Calculated properties

La4Y4BiSb3 (space group I4mm) / r²SCAN+D3(BJ)+SOC / average volume per atom: 31 Å³ per atom
Ni7Co4Fe (space group P-1) / DFT (PBEsol) / average volume per atom: 10 Å³ per atom
GaAlNSb (space group Cc) / DFT (PBEsol) / average volume per atom: 18 Å³ per atom
NbTaY5O12 (space group C2) / MACE-MPA-0 (machine-learned potential) / average volume per atom: 14 Å³ per atom
Sb4SSeTe4 (space group Cm) / rev-vdW-DF2 / average volume per atom: 30 Å³ per atom
Cr4Ru (space group I4/m) / PET-OMat-S (machine-learned potential) / average volume per atom: 12 Å³ per atom
NbSe2 (space group Cmcm) / rev-vdW-DF2 / average volume per atom: 22 Å³ per atom [experiment: NbSe2 (P-6m2): volume = 22.24 Å³/atom (diffraction)]
KRbSn2SO2 (space group C2/m) / DFT (PBEsol) / average volume per atom: 26 Å³ per atom
CuLa6Se5 (space group C2/m) / r²SCAN+D4 / average volume per atom: 28 Å³ per atom
CoTe (space group P4/nmm) / r²SCAN+rVV10 / average volume per atom: 21 Å³ per atom
Ag6Ti2ZrHf3 (space group Cmm2) / PET-OMat-S (machine-learned potential) / average volume per atom: 19 Å³ per atom
In3Ag2 (space group C2/m) / SevenNet-l3i5 (machine-learned potential) (remark: doubtful: it relaxed to a cell whose proportions differ from the given one's by over 8%) / average volume per atom: 23 Å³ per atom
Zn3TiSc2 (space group P4/mmm) / PET-MAD-S 1.6 (machine-learned potential) / average volume per atom: 17 Å³ per atom
Y2HoCs3Se6 (space group C2/m) / DFT (PBEsol) / average volume per atom: 31 Å³ per atom
ordered Hg0.8Zn0.2S (space group I-4m2) / SevenNet-0+D3(BJ) (machine-learned potential) / average volume per atom: 25 Å³ per atom
PtTa4 (space group P-1) / EAM (force field) / average volume per atom: 18 Å³ per atom
Y4P3Bi (space group Pm-3m) / PET-OMat-S (machine-learned potential) / average volume per atom: 25 Å³ per atom
Lu2MoO6 (space group I-42m) / r2SCAN meta-GGA / average volume per atom: 13 Å³ per atom
IrF4 (space group Fdd2) / DFT (PBEsol) / average volume per atom: 13 Å³ per atom
Al5InP2As4 (space group P1) / DFT (PBEsol) / average volume per atom: 23 Å³ per atom
cubic SnSrO3 (space group Pm-3m) / rigid-ion Morse (force field) / average volume per atom: 13 Å³ per atom [experiment: SnSrO3 (Pnma): volume = 13.07 Å³/atom (diffraction)]
CdGeP2 chalcopyrite / DFT-LDA / average volume per atom: 22 Å³ per atom [experiment: volume = 22.15 Å³/atom (diffraction)]
Al2Ga6PNAs6 (space group Amm2) / PET-OMat-S (machine-learned potential) / average volume per atom: 21 Å³ per atom
Mg2GeSiN4 (space group Pmn2_1) / HSE06 hybrid DFT / average volume per atom: 11 Å³ per atom